Calculated properties

Formula; Symmetry; System; Theory; Remark; Result; measured
Ca2Ni7P4; Pmn21, orthorhombic; -; PBE; -; "unit-cell parameter a 3.685 angstrom; b lattice parameter 9.182 angstrom; c-axis lattice parameter 10.35 angstrom"; a = 3.703, b = 9.209, c = 10.378 Å (diffraction, on the paper's own axes)
Lu; P63/mmc, hexagonal; -; SCAN; -; volume per atom 27.9 Å³ per atom; volume 29.50 Å³/atom (diffraction)
InP; R-3m, rhombohedral; -; HSE06@PBE; -; calculated Eg^dir 1.156 eV; InP (F-43m): band gap 1.35 eV (300 K)
perovskite KMgF3; Pm-3m, cubic; -; r²SCAN; -; average electron effective mass 0.52 m_e; -
cubic double perovskite MgSr2TeO6; -; -; PBEsol; -; average electron effective mass 0.37 m_e; -
Ta2NbC3; C2/c, monoclinic; -; PBEsol; doubtful: it includes the strain energy of another functional's geometry; ΔEf -0.63 eV/atom; -
Pb2Si3C3Sn2; R3m, rhombohedral; -; PET-OMat-S (machine-learned potential); doubtful: it includes the strain energy of another functional's geometry; ΔEf 0.45 eV/atom; -
Ti2PdZn; P4/mmm; +2% biaxial strain in the (001) plane; PBEsol; -; "electronic DOS in a window of about ±0.2 eV centered on the Fermi energy 1.089 states/eV per atom; average Fermi velocity 2.792 10⁵ m/s; mean biaxial stress (tension positive) 1.542 GPa"; -
Pd4Au3Ag2In3; P-3m1, trigonal; at 3 GPa; LDA; -; electronic DOS in a window of about ±0.4 eV centered on the Fermi energy 0.337 states/eV per atom; -
CuGeSSe; Pm, monoclinic; -; LDA; -; volume per atom 18.4 Å³ per atom; -
Na3Ag2; P4/mmm, tetragonal; at 4 GPa; PBEsol; -; electronic DOS in a window of about ±0.2 eV centered on the Fermi energy 0.265 states/eV per atom; -
SiGe; Pm, monoclinic; -; HSE06@PBE; -; calculated Eg^dir 0.920 eV; -
Fe3Al; Fm-3m; -; PBEsol; -; "ρ_calc 7.028 g/cc; mean NN distance 2.462 angstrom; unit-cell parameter a 5.686 angstrom; mean distance between the aluminum site and the 8 closest atoms 2.462 angstrom"; density 6.7 g/cm³, a = 5.78 Å (DO3, given for 25-35 at.% Al)
Sc2GeSiO7; Cm, monoclinic; at 4 GPa; PBE; -; volume per atom 12.0 Å³ per atom; -
GeSiO4; Cmmm, orthorhombic; +2% uniaxial strain along [010]; rigid-ion Morse (force field); -; lowest zone-centre optic mode frequency (negative when imaginary) 180.3 cm^-1; -
B2 CoAl; Pm-3m; -; SevenNet-0 (machine-learned potential); -; "longitudinal sound speed in the polycrystalline material 6.911 km/s; shear sound speed (polycrystalline) 3.495 km/s; elastic Debye temperature θD 514.8 K"; Debye temperature 630 K (calorimetric, adiabatic low-temperature calorimetry)
Sr2Mn3In4Pb; P-4m2, tetragonal; -; PBE; -; volume per atom 26.8 Å³ per atom; -
Mn6ZnSnC2; P4/mmm, tetragonal; -; MACE-MPA-0 (machine-learned potential); -; elastic stiffness c44 70.55 GPa; -
Ni4TiSiO8; F-43m, cubic; -; RPBE; -; average electron effective mass 1.88 m_e; -
Zn4Te3O; Cm, monoclinic; -; r²SCAN; doubtful: it includes the strain energy of another functional's geometry; ΔEf -0.63 eV/atom; -
ZnTe; P63/mmc, hexagonal; -; r²SCAN; -; "electronic DOS in a window of about ±0.2 eV centered on the Fermi energy 0.237 states/eV per atom; average Fermi velocity 4.971 10⁵ m/s"; -
Ge5SiN8; Pm, monoclinic; -; r²SCAN0; -; calculated band gap Eg 4.82 eV; -
ZnSiO3; Cm, monoclinic; +2% uniaxial strain along [001]; PW91+U; -; calculated Eg^dir 1.422 eV; -
TaPtSi2; Pmn21, orthorhombic; -; AM05; -; electronic DOS in a window of about ±0.2 eV centered on the Fermi energy 0.645 states/eV per atom; -
HfTi3Si2Ge2; Pm, monoclinic; +2% uniaxial strain along [100], other dimensions held; r²SCAN; -; electronic DOS in a window of about ±0.2 eV centered on the Fermi energy 0.264 states/eV per atom; -
HfFeB; P-62m, hexagonal; -; MACE-MPA-0 (machine-learned potential); without LO-TO splitting; highest Γ-point phonon frequency 464 cm^-1; -
Al5P2As3; Cm, monoclinic; -; PBE0@PBE; -; calculated band gap Eg 2.73 eV; -
SrIn2; P63/mmc, hexagonal; -; PW91; -; electronic DOS in a window of about ±0.2 eV centered on the Fermi energy 0.171 states/eV per atom; -
1T-CrTe2; -; on the lattice of RhTe2; PBE; -; calculated band gap Eg 0.00 eV; -
InNiF3; Pm-3m, cubic; -; PBE+U; -; maximum local spin moment 1.830 Bohr magnetons; -
CuZn5O6; P3m1, trigonal; -; PBEsol; -; ΔEf -1.36 eV/atom; -
YMn6Sn6; P6/mmm, hexagonal; on the lattice of ZrMn6Sn6; optB88-vdW; doubtful: the average over energy may be far from the value at the Fermi level itself, and can even change the other way; "electronic DOS in a window of about ±0.4 eV centered on the Fermi energy 0.581 states/eV per atom; spin polarization P close to the Fermi level -5.89 %"; -